DFT results

ScMgS₂(11-20) slab [No. 166], 5.4 Å slab; r2SCAN; density of states N(E) averaged over approximately EF ± 0.2 eV: 0.539 states/eV per atom
Zn₄Au₅Ge [No. 123]; HISS; calculated energy gap: 0.00 eV
Al2In2SbTe3 [Imm2]; PBEsol; density of states N(E) averaged over approximately EF ± 0.4 eV: 0.344 states/eV per atom
ScSr₂O₃F [No. 129]; HSE06; a: 4.046 Å; lattice parameter c: 12.87 Å; density: 4.526 g/cm^3; mean nearest-neighbor separation: 2.197 Å; shortest interatomic distance d_min: 1.989 Å
Sc₂GeSe [No. 123]; SevenNet-0 (machine-learned potential); mean atomic volume: 20.8 Å³/atom
Sr₂AsI [No. 166]; HISS; calculated Eg (direct): 2.586 eV
GaCrTaC(11-20) slab [No. 164], 4.5 Å slab; r2SCAN+rVV10 (remark: doubtful: it includes the strain energy of another functional's geometry); specific surface energy: 2.69 J m⁻²
Zr₂Cu₄TeS₅ [No. 8]; r2SCAN (remark: doubtful: the cell and its end members may not have kept one structure); energy of mixing ΔE_mix (reference states: Cu₂ZrTe₃ and Cu₂ZrS₃, both in space group C2/m): 9.665 meV/atom
NbNaK₂Se₄(100) slab [No. 121], 4.0 Å slab; PBEsol; electron affinity: 3.72 eV
Cu₈Rh [No. 139], Ag incorporated on the Cu sublattice (next to 10 Cu and 2 Rh), site fraction 1/24; PET-OMAD-S (machine-learned potential); energy of substitution: 0.49 eV
Sr₂CN₂F₂(11-20) slab [No. 164], 8.0 Å slab; HSE06; electron affinity: 0.98 eV
GaKH₂(001) slab [No. 63], 4.5 Å slab; LDA (remark: doubtful: it includes the strain energy of another functional's geometry); specific surface energy: 0.53 J m⁻²
AuLaO(11-20) slab [No. 166], 10.1 Å slab; vdW-DF2; ionization potential: 3.85 eV
Y₃MgBa₃Se₈ [No. 166], neutral Ba vacancy defect, 30-atom supercell, elemental reference states; r2SCAN; formation enthalpy: 2.31 eV
Cu₃Mg₃Ca(0001) slab [No. 176], 10.6 Å slab; SevenNet-0 (machine-learned potential); specific surface energy: 0.60 J m⁻²
α-zinc orthovanadate, As incorporated on the Zn sublattice (site 1 of 2), site fraction 1/6; r2SCAN50 (remark: doubtful); calculated maximum gap around the Fermi energy: 6.980 eV [expt.: undoped Zn3V2O8 (Cmce): band gap 2.96 eV (powder, UV-vis absorption edge with integrating sphere)]